| Crystal | Symmetry | Case | Theory | Remark | Magnetic moment [μB/atom] | expt. |
|---|---|---|---|---|---|---|
| NpSeO5 | P21/m | - | PBEsol+U+D4 | - | 0.1 | - |
| monoclinic Cu2Ge3O8 (110) | C2/m | 9.7-Å-thick slab | HLE16 | not the ground state | 0.2 | - |
| monoclinic CsCrTe2 | C2/m | - | B3LYP | - | 0.8 | - |
| lacunar spinel V4GaSe8 (001) | F-43m | 10.0-Å-thick slab | HISS | - | 0.5 | - |
| monoclinic Mg2CoCu3O6 | Pm | - | HSE06 hybrid DFT | - | 0.5 | - |
| hexagonal IrNi5 | P-62m | - | HSE03 | - | 0.8 | - |
| rhombohedral Ca2MnI6 | R-3 | atomically thin sheet, 1-layer | optB88-vdW | - | 0.6 | - |
| tetragonal RuPtNi2 (100) | I-4m2 | 3.6-Å-thick slab | HISS | - | 1.2 | - |
| EuIrSn2 | Cmcm | (010) surface, 16.5 Å film | HISS | - | 1.8 | - |
| cubic Mn4Co8PbSb3 | Pm-3m | - | DFT (PBEsol) | - | 1.4 | - |
| orthorhombic CoSeBr | Pmmn | atomically thin sheet, 2 ML | DFT-LDA | - | 0.0 | - |
| orthorhombic CoPt3 | Pmmm | - | PBEsol+SOC | - | 0.7 | Co0.25Pt0.75 (Pm-3m): saturation moment per atom = 0.61 μB |